Calculated properties

PBEsol0 run on HP3-SiS2 finished: theoretical bandgap = 4.40 eV
PBEsol run on hexagonal YAlO3 (space group P63/mmc) finished: heat of formation = -3.39 eV atom⁻¹ [expt.: YAlO3 (perovskite, Pnma): formation enthalpy -1813.4 kJ/mol (298 K)]
PBE+D3(BJ) run on AlB3As4 (space group Imm2), at a pressure of 2 GPa finished: length of lattice vector a = 3.497 Å, lattice constant b = 12.97 Å, lattice parameter c = 6.246 Å, ρ = 4.208 g/cc, average nearest-neighbor distance ⟨dNN⟩ = 2.003 Å, As-site bond distance averaged over the first neighbor shell = 2.004 Å
HSE06@PBE run on InGaAlP3 (space group P3m1), under +2.4% shear between [1-100] and [0001] finished: theoretical bandgap = 1.73 eV
PBE run on Nb2AlC MAX phase (space group P63/mmc) finished: mean atomic volume = 14.6 Å³/atom
HSE06 run on MgGeN2 (space group P3m1), uniaxial ε_[0001] = +1.6%, ε⊥ = 0 finished: theoretical lowest direct band-gap energy E_dir = 1.155 eV [expt.: MgGeN2 (Pna21): band gap 4.28 eV (film, optical transmittance)]
PET-MAD-S 1.6 (machine-learned potential) run on WC-type TaAs finished: mean atomic volume = 17.3 Å³/atom
PBE run on ordered LiCaSb0.5As0.5 (space group Pmm2), under uniaxial strain of -2.4% in the [100] direction finished: electronic density of states near the Fermi level (within about 0.2 eV) = 0.262 states/eV per atom, strain-induced change in total energy = 2.980 meV per atom, uniaxial stress (tension positive) = -1.320 GPa
PBEsol run on ScPt (space group Pm-3m), lattice fixed to that of ScAg finished: average nearest-neighbor distance ⟨dNN⟩ = 2.931 Å, mean distance between the platinum site and the 8 closest atoms = 2.931 Å
Stillinger-Weber (force field) run on CdHgZnS3 (space group Imm2) finished: shear modulus (VRH average) = 28.12 GPa, E_Hill = 74.62 GPa
PBE+D3(BJ) run on Se3Cl2 (space group P21/c), under uniaxial strain of +2.4% in the [100] direction finished: strain-induced change in total energy = 0.805 meV per atom, uniaxial stress (tension positive) = 0.438 GPa
PBEsol run on Heusler MnNi2Ge, uniaxial ε_[001] = +3%, ε⊥ = 0 finished: average nearest-neighbor distance ⟨dNN⟩ = 2.500 Å, shortest bond length from Ge to its first coordination sphere = 2.500 Å, longest Ge bond length in the first coordination shell = 2.500 Å
PBEsol run on Fe4Ni (space group Fmmm), (001) biaxial strain, ε∥ = +2%, ε⊥ = 0 finished: average nearest-neighbor distance ⟨dNN⟩ = 2.428 Å, shortest bond length from Fe to its first coordination sphere = 2.423 Å, longest Fe bond length in the first coordination shell = 2.461 Å
PBEsol run on TaNbP2 (space group Imm2), +1% uniaxial strain along [100], other dimensions held finished: theoretical bandgap = 0.00 eV
PBEsol run on ZrTi3Ge4Si4 (space group C2), +1% uniaxial strain along [001], other dimensions held finished: electronic density of states near the Fermi level (within about 0.4 eV) = 0.368 states/eV per atom, strain-induced change in total energy = 1.673 meV per atom, uniaxial stress (tension positive) = 3.499 GPa
PBE+U run on Ca4MnFe8O17 (space group C2) finished: mean atomic volume = 12.2 Å³/atom
SevenNet-l3i5+D3(BJ) (machine-learned potential) run on ordered In0.625Ga0.375Te0.375Se0.625 (space group Cm) finished: shear modulus (VRH average) = 10.28 GPa, E_Hill = 27.07 GPa, Hill-averaged Poisson ratio = 0.316
PBE+D3(BJ) run on ordered MoSSe0.5Te0.5 (space group P3m1), uniaxial ε_[0001] = +2%, ε⊥ = 0 finished: theoretical lowest direct band-gap energy E_dir = 0.507 eV
PBE run on ordered Ge0.25Si0.75O2 (space group C2/m), +3% isotropic strain within the (100) plane finished: directionally averaged hole effective mass (harmonic mean) = 1.387 m_e, mean biaxial stress (tension positive) = 14.85 GPa
PBEsol+D3(BJ) run on ordered Ba0.5Sr0.5O (space group R-3m) finished: theoretical lowest direct band-gap energy E_dir = 2.422 eV
LDA run on ZnSnSi2O7 (space group C2) (remark: doubtful: it includes the strain energy of another functional's geometry) finished: heat of formation = -2.58 eV atom⁻¹
PBE run on La2NiZrO6 (space group P4/mmm) finished: electronic density of states near the Fermi level (within about 0.2 eV) = 0.176 states/eV per atom, spin polarisation near the Fermi level = 12.78 %, maximum site-projected spin moment = 0.505 μB
MACE-MPA-0 (machine-learned potential) run on LaNi2P2 (space group I4/mmm), under +2.4% shear between [110] and [001] finished: strain-induced change in total energy = 2.262 meV per atom, τ_shear = 1.978 GPa
PBEsol run on GeSi2N4 (space group P21/m), under uniaxial strain of +1.6% in the [010] direction finished: length of lattice vector a = 7.715 Å, lattice constant b = 3.012 Å, lattice parameter c = 7.746 Å, ρ = 3.921 g/cc, average nearest-neighbor distance ⟨dNN⟩ = 1.752 Å, shortest bond length from N to its first coordination sphere = 1.731 Å